Task: estimate the DFT (r2SCAN) result for Ti2WB2 (P4/mbm).
Answer: plasma energy in r2SCAN 5.20 eV, resistivity at 300 K of a square wire 8 nm wide in r2SCAN 14.4 μΩ cm, phonon-limited resistivity at 77 K by Ziman's formula in r2SCAN 0.85 μΩ cm, Drude lifetime of the electrons at 300 K in r2SCAN 14.8 fs, rise of the phonon-limited resistivity with temperature at 300 K in r2SCAN 0.443 % per K and ratio of the highest to the lowest resistivity by direction 2.24

Task: estimate the DFT (r2SCAN) result for Lu3TaO7 (C222_1).
Answer: density 9.68 g/cm³, energy above competing phases 14 meV/atom and cohesive energy 7.37 eV/atom

Task: estimate the the bands' velocities (r2SCAN, with PBEsol's spin-orbit correction) result for PtZn2Ga (P6_3/mmc).
Answer: plasma energy in r2SCAN 5.93 eV

Q: What does DFT (r2SCAN) give for Ce2Si2O7 (P2_1/c) (remark: the magnetic order is undecided)?
A: The net moment is 0.18 μB/atom.

Task: estimate the DFT (r2SCAN) result for Sc2GeAs (Cmcm).
Answer: phonon-limited resistivity at 300 K along the best direction in r2SCAN, with any correction for spin-orbit coupling 22.05 μΩ cm

Task: estimate the DFT (r2SCAN) result for ordered Zr0.5Ti0.5O2 (P2_12_12).
Answer: shear modulus 82 GPa and Young's modulus 217 GPa
When Zr0.5Ti0.5O2 (alloy, Pbcn) is measured, the Young's modulus is 161 GPa (impulse excitation on ceramics of several porosities).

Q: What does Boltzmann equation in r2SCAN+rVV10 give for chalcopyrite AgGaS2 (I-42d)?
A: The share of the lattice thermal conductivity that is tunnelling between modes at 300 K by the Boltzmann equation in r2SCAN is 13.66 %, the ratio of the best direction's lattice thermal conductivity to the worst's at 300 K by the Boltzmann equation in r2SCAN is 1.14, the lattice thermal conductivity in its worst direction at 300 K by the Boltzmann equation in r2SCAN is 0.85 W/(m K), the mean width of the phonons, as a share of their frequency, at 300 K by the Boltzmann equation in r2SCAN is 3.53 % and the mean lattice thermal conductivity at 300 K by the Boltzmann equation in r2SCAN is 0.93 W/(m K).
Experimentally, it has a thermal conductivity of 1.4 W/(m K) (chalcopyrite).

Q: What does DFT (r2SCAN) give for a Mn6Fe7(20-25) slab (R-3m)?
A: The surface energy is 2.21 J/m2.

Q: What does DFT (r2SCAN) give for SrCa4O5 (C2/m)?
A: The lattice thermal conductivity along a at 600 K by the Boltzmann equation in r2SCAN is 3.81 W/(m K), the lattice thermal conductivity along b at 600 K by the Boltzmann equation in r2SCAN is 4.58 W/(m K), the lattice thermal conductivity along c at 600 K by the Boltzmann equation in r2SCAN is 3.42 W/(m K), the free path beyond which half of the heat is carried at 600 K by the Boltzmann equation in r2SCAN is 14.3 nm, the mean lattice thermal conductivity with one isotope of each element at 600 K by the Boltzmann equation in r2SCAN is 3.80 W/(m K) and the share of the heat-carrying phonons' scattering that is by four-phonon collisions at 600 K by the Boltzmann equation in r2SCAN is 12.4 %.

Q: What does r2SCAN+rVV10 give for InSnBi (Pnma)?
A: The energy of formation is 0.09 eV/atom.

Q: What does DFT (r2SCAN) give for V2AlC MAX phase (P63/mmc)?
A: The spin polarisation of the current, negative for the minority spin is 0.00 %, the lowest plasma frequency of any direction is 2.18 eV, the highest plasma frequency of any direction is 4.74 eV, the resistivity times mean free path is 11.7 10⁻¹⁶ Ω m², the resistivity times mean free path, along the best axis is 8.8 10⁻¹⁶ Ω m² and the resistivity times mean free path, along the worst axis is 33.0 10⁻¹⁶ Ω m².

Task: estimate the r2SCAN+rVV10 result for a Cu2CdGeTe3Se(001) slab (Cm) (remark: may be polar).
Answer: surface energy 0.90 J/m2

Task: estimate the DFT (r2SCAN) result for Co3Pd8 (C2/m).
Answer: density 11.02 g/cm³, energy above competing phases 27 meV/atom, cohesive energy 4.27 eV/atom and states at Fermi level 0.76 per eV per atom

Q: What does PBEsol, with HSE06's band energies give for Ag2WS4 (I-42m)?
A: The acoustic phonons' share of the electrons' resistance, to the nearest 5% is 35 %, the momentum relaxation time of electrons is 55 fs, the electron mobility from full matrix elements, along the best axis is 200 cm²/(V s), the size of the Seebeck coefficient with 10¹⁸ electrons per cm³, by that model is 390 μV/K, the electrons' density-of-states mass on HSE06's bands is 0.75 mₑ and the electron mobility in the basal plane is 200 cm²/(V s).

Q: What does r2SCANh give for DyO(NO3) (Pcca)?
A: The volume is 11.6 Å³/atom.

Task: estimate the DFT (r2SCAN) result for Mg2NbN3 (C2/c).
Answer: lattice thermal conductivity along c at 300 K by the Boltzmann equation in r2SCAN 27.06 W/(m K)

Q: What does hybrid DFT (HSE06) give for ordered Ga1.5Al0.5O3 (R-3)?
A: The computed least direct gap is 5.42 eV and the computed band gap with spin-orbit coupling is 5.28 eV.
In experiments on Ga1.5Al0.5O3 (alloy, monoclinic beta, C2/m), the band gap is 5.15 eV (film, XPS energy loss onset).

Task: estimate the DFT (PBEsol) result for Mg3In2S6 (C2/m).
Answer: volume 19.9 Å³/atom

Q: What does hybrid DFT (HSE06) give for ordered CdSnSb1.5P0.5 (C2)?
A: The computed least direct gap is 0.34 eV.

Q: What does DFT (r2SCAN) give for Mo2IrB2 (Pnnm)?
A: The volume is 11.2 Å³/atom.
As measured, Mo2IrB2 (Pnnm) has a volume of 11.20 Å³/atom (diffraction).

Q: What does the Boltzmann equation for a metal (r2SCAN, scaled by Ziman's formula, with PBEsol's spin-orbit correction) give for Sc5GeTe4 (R-3m) (spin-orbit: if heavy)?
A: The phonon-limited resistivity at 77 K by Ziman's formula in r2SCAN, with any correction for spin-orbit coupling is 6.73 μΩ cm.

Q: What does Meep, on r2SCAN give for Pd3Ag4 (Immm)?
A: The wire grid's extinction ratio at 365 nm is 22.0 dB and the wire grid's transmittance at 365 nm is 65 %.

Q: What does DFT (r2SCAN) give for HfCuAu (I4mm) (remark: the magnetic order is undecided)?
A: The largest atomic moment is 0.14 μB, the magnetisation is 0.07 T, the size of the spin polarisation at Fermi level is 22 % and the lead of parallel spins over the best other order is 1 meV per magnetic atom.

Q: What does DFT (r2SCAN) give for Fe13Ga3 (Amm2)?
A: The volume is 12.1 Å³/atom.

Q: What does HSE06+D3 give for LaTiO2N (I2_12_12_1)?
A: The computed least direct gap is 2.36 eV, the density is 6.55 g/cm³ and the energy above competing phases is -7 meV/atom.

Task: estimate the DFT (r2SCAN) result for Ac2Hg5 (Ibam).
Answer: volume 28.8 Å³/atom

Q: What does hybrid DFT (HSE06) give for MnAs2S4 (C2/m)?
A: The computed least direct gap is 1.73 eV and the computed band gap with spin-orbit coupling is 1.58 eV.

Q: What does DFT (r2SCAN) give for Sc2VO5 (P1)?
A: The volume is 11.0 Å³/atom.
In the lab, Sc2VO5 (I-4) shows a volume of 11.08 Å³/atom (296 K, diffraction).

Q: What does r2SCAN+rVV10 give for Cu3BS4 (I-42m) (remark: without scattering by electrons; metallic, and in good metals electrons carry most of the heat; the lattice part leaves out scattering by electrons, so may be too high)?
A: The electronic thermal conductivity by Wiedemann Franz at 300 K (r2SCAN) is 23.00 W/(m K), the lattice thermal conductivity along a at 300 K by the Boltzmann equation in r2SCAN is 11.44 W/(m K), the lattice thermal conductivity along b at 300 K by the Boltzmann equation in r2SCAN is 11.44 W/(m K), the lattice thermal conductivity along c at 300 K by the Boltzmann equation in r2SCAN is 11.31 W/(m K), the mean lattice thermal conductivity with one isotope of each element at 300 K by the Boltzmann equation in r2SCAN is 11.58 W/(m K) and the lattice thermal conductivity in its best direction at 300 K by the Boltzmann equation in r2SCAN is 11.44 W/(m K).

Q: What does hybrid DFT (HSE06) give for α-GeSe?
A: The computed band gap is 1.09 eV.
When it is measured, the band gap is 1.13 eV (single crystal, room-temperature absorption).

Task: estimate the r2SCAN, with independent particles result for Ga7Pb2 (P-31m).
Answer: film's extinction coefficient k at 248 nm 2.73 and film's refractive index n at 248 nm 0.43

Q: What does DFT (r2SCAN) give for BaTa2O6 (Pbam)?
A: The lattice thermal conductivity in its best direction at 300 K by the Boltzmann equation in r2SCAN is 8.76 W/(m K).